Calculated properties

Within revPBE+D3, goslarite (ZnSO4·7H2O) is found to have a lattice constant a of 6.712 Å, a lattice constant b of 11.867 Å and a lattice constant c of 12.082 Å.
As measured, Cr2ZnS4 (Fd-3m) has a = 9.986 Å (spinel). spinel Cr2ZnS4 was studied in r2SCAN+D4, where its lattice constant a equals 9.961 Å.
As measured, NaIO4 (I41/a) has a = 5.33, c = 11.95 Å (H0_4 type). scheelite-type NaIO4 (I41/a) was studied in B3LYP, where its lattice constant a equals 5.416 Å and its lattice constant c equals 12.226 Å.
As measured, Bi2Ca (Cmcm) has a = 4.721, c = 4.619 Å (ZrSi2-type orthorhombic, 273 K, Cmcm setting, powder X-ray diffraction, on the paper's own axes). Bi2Ca (Cmcm) was studied in r2SCAN meta-GGA, where its lattice constant a equals 4.761 Å, its lattice constant b equals 17.327 Å and its lattice constant c equals 4.536 Å.
When Pt2Si (I4/mmm) is measured, a = 3.948, c = 5.963 Å (diffraction). tetragonal Pt2Si was studied in r2SCAN+rVV10, where its lattice constant a equals 3.936 Å and its lattice constant c equals 5.928 Å.
When Bi2Cs (Fd-3m) is measured, a = 9.746 Å (C15). Within r2SCAN meta-GGA, Laves phase Bi2Cs (Fd-3m) is found to have a lattice constant a of 9.785 Å.
Experimentally, ThC2 (C2/c) has a = 6.691, b = 4.231, c = 6.744 Å (monoclinic C2/c, powder, on the paper's own axes). alpha-ThC2 (C2/c) was studied in r2SCAN0, where its lattice constant a equals 6.772 Å, its lattice constant b equals 4.187 Å, its lattice constant c equals 6.753 Å and its cell angle β equals 102.63 degrees.
When RhLaO3 (Pnma) is measured, a = 3.94 Å (perovskite, only a listed, on the paper's own axes). orthorhombic RhLaO3 was studied in r2SCAN meta-GGA, where its lattice constant a equals 5.751 Å, its lattice constant b equals 7.904 Å and its lattice constant c equals 5.516 Å.
ulexite (NaCaB5O6(OH)6·5H2O) was studied in BLYP, where its lattice constant a equals 6.812 Å, its lattice constant b equals 9.009 Å, its lattice constant c equals 13.159 Å, its cell angle α equals 105.06 degrees, its cell angle β equals 90.12 degrees and its cell angle γ equals 109.84 degrees.
Measurements on SnCu2Tl2S4 (Ibam) find a = 5.379, b = 11.268, c = 13.413 Å (175 K, diffraction, on the paper's own axes). SnCu2Tl2S4 (Ibam) was studied in r2SCAN0, where its lattice constant a equals 5.372 Å, its lattice constant b equals 11.392 Å and its lattice constant c equals 13.562 Å.
As measured, Na2MoO4 (Fd-3m) has a = 9.12 Å (spinel). Na2MoO4 (Fd-3m) was studied in PBE0, where its lattice constant a equals 9.115 Å.
Experiment gives Bi2PbS4 (Pnma) a = 11.79, b = 14.59, c = 4.1 Å (orthorhombic galenobismutite, Pnam, Pnam setting, X-ray diffraction, on the paper's own axes). Within vdW-DF2, galenobismutite (Bi2PbS4) (remark: it relaxed far from the starting structure) is found to have a lattice constant a of 12.701 Å, a lattice constant b of 4.186 Å and a lattice constant c of 15.278 Å.